Calculations on the LaSeCl (100) surface (Pnma) (18.8 Å thick) with HISS yield a calculated band gap of 2.26 eV.
Calculations on a (110) film of ScAuAg (about 7 Å thick, with Cu for the outermost Ag) with HSE06 yield a calculated band gap of 0.00 eV.
With HSE06+D3, we obtain for a sheet of BiSb3S2Te4 (Pm) (2 layers) a calculated band gap of 0.81 eV.
Calculations on Nb₄Se₇S (P3m1) with HSE12 yield a calculated band gap of 0.00 eV.
With HSE06, we obtain for a (100) slab of IrNi₄ (≈8-Å-thick layer, film plane {310} in the underlying cubic frame, outermost Ni exchanged for Pt) a calculated band gap of 0.00 eV.
Calculations on FeCo2Pt (I-4m2) with r2SCAN yield a calculated band gap of 0.00 eV.
With r2SCANh, we obtain for PtBr₃ (C2/c) a calculated band gap of 1.51 eV.
Calculations on the Sc₃ZnAl₂ (110) surface (P4/mmm) (7.0 Å thick) with HSE06 yield a calculated band gap of 0.00 eV.
With r2SCAN, we obtain for the CsLiPbSe₂ (010) surface (C2/m) (9.0 Å thick) a calculated band gap of 2.28 eV.
With HISS, we obtain for a 2D sheet of YBr₃ (R3̄) (N = 4 layers) a calculated band gap of 5.65 eV.
Calculations on Cs₃TlCd₂Ti₂O₈ (P4̄) with PBEsol yield a calculated band gap of 2.75 eV.
Calculations on a (100) film of ScTe4 (about 13 Å thick) with LDA+SOC (remark: doubtful: the gap is so narrow that the bands may be crossed or inverted) yield a calculated band gap of 0.11 eV.
Calculations on the AuAg₂In (100) surface (I4̄m2) (6.3 Å thick) with HSE06 yield a calculated band gap of 0.00 eV.
Calculations on the V₃Ru₄Zn (112̄0) surface (R3̄m) (4.2 Å thick) with PBEsol yield a calculated band gap of 0.00 eV.
With HSE06, we obtain for a (101̄1) slab of MgAg₃Ga₃ (~13 Å thick, indexed on the ordered crystal's axes) a calculated band gap of 0.00 eV.
Calculations on a 2D sheet of MoVPt₂Se₈ (P2) (N = 2 layers) with PBEsol+DMFT (remark: doubtful: the cells may differ in a second way, such as a distortion that only some of them made, so their differences needn't come from the stated change) yield a calculated band gap of 0.00 eV.
With HSE06, we obtain for the (110) surface of BaCaZn (P4/nmm) (8.1 Å film) a calculated band gap of 0.00 eV.
Measurements on bulk BiMnO3 (monoclinic distorted perovskite, C2/c) find a band gap of 0.9 eV (powder, soft X-ray emission and absorption). Calculations on the BiMnO₃ (100) surface (Pnma) (8.4 Å thick) with HSE06 yield a calculated band gap of 1.46 eV.
With HSEsol, we obtain for Cs₄CaF₅ (I4/m) a calculated band gap of 0.00 eV.
Calculations on the (001) surface of NiAu6Cu5 (Immm) (6.0 Å film) with HSE03 yield a calculated band gap of 0.00 eV.
Calculations on Sn₃PbO₈ (Pm) with PBEsol+D3 yield a calculated band gap of 0.42 eV.
With HISS, we obtain for a (10-10) film of TaCrAlC (about 8 Å thick (on the ordered crystal's own axes)) a calculated band gap of 0.00 eV.
As measured, bulk SrTe (Fm-3m) has a smallest direct gap of 3.6 eV (optical spectroscopy). With HSE06, we obtain for the SrTe (101̄0) surface (P6₃/mmc) (8.0 Å thick) a calculated band gap of 2.85 eV.
Calculations on BeZnTe₂ (Pna2₁) with HSE06 yield a calculated band gap of 2.74 eV.